Crystal; Symmetry; Case; Functional; Remark; Result; experiment
hexagonal close-packed W; -; -; MACE-MPA-0 (machine-learned potential); -; volume per atom 16.6 Å³ per atom; W (Im-3m): volume 15.85 Å³/atom (diffraction)
Zr2SrBaO6; I-42m; -; SevenNet-0 (machine-learned potential); without LO-TO splitting; highest optical phonon frequency at Γ 768 cm-1; -
CoNiSi; P3m1; -; DFT-PBE; -; "DOS near EF (about ±0.2 eV) 0.746 states/eV per atom; spin polarisation near the Fermi level -10.01 %; largest single-site spin moment (m_max) 0.127 μ_B; ħω_p (directional average) 3.689 eV; basal-plane Drude plasma energy ħω_p 4.130 eV; ħω_p,c 2.589 eV"; -
ordered Zr0.5Ti0.5O2; Pc; -0.75% uniaxial strain along [100]; PET-MAD-S 1.6+D3(BJ) (machine-learned potential); -; "E_strained − E_unstrained 0.489 meV/atom; uniaxial stress (tension positive) -1.919 GPa"; -
cubic BaZrO3; Pm-3m; -; DFT (LDA); -; calculated minimum vertical band gap 3.262 eV; smallest direct gap 4.89 eV (cubic perovskite, UV-visible transmittance)
Mg2GeSiO6; R3; -2% biaxial strain in the (0001) plane; HSE06@PBE; -; calculated VBM–CBM gap 6.96 eV; -
ordered Ge0.875Si0.125; Pmm2; +3% biaxial strain in the (100) plane; Tersoff (force field); -; "E_strained − E_unstrained 20.94 meV/atom; average in-plane stress (σxx + σyy)/2 (tensile > 0) 4.770 GPa"; -
Pb2Zn2SSe3; Pm; -; SevenNet-l3i5 (machine-learned potential); -; E_form -0.57 eV per atom; -
HfTi2NbN4; P2/m; at 4 GPa; DFT-PBEsol; -; volume per atom 10.0 Å³ per atom; -
ordered Ge0.1Si0.9; Cm; +2% uniaxial strain along [010]; DFT-PBEsol; -; volume per atom 20.5 Å³ per atom; -
CuO; P4_2/mmc; -; revTPSS; -; "DOS near EF (about ±0.2 eV) 0.554 states/eV per atom; Fermi velocity averaged over the Fermi surface 3.005 10⁵ m/s"; -
Nb2CN; Imm2; +1.5% biaxial strain in the (001) plane; SevenNet-0 (machine-learned potential); -; "E_strained − E_unstrained 9.185 meV/atom; average in-plane stress (σxx + σyy)/2 (tensile > 0) 8.352 GPa"; -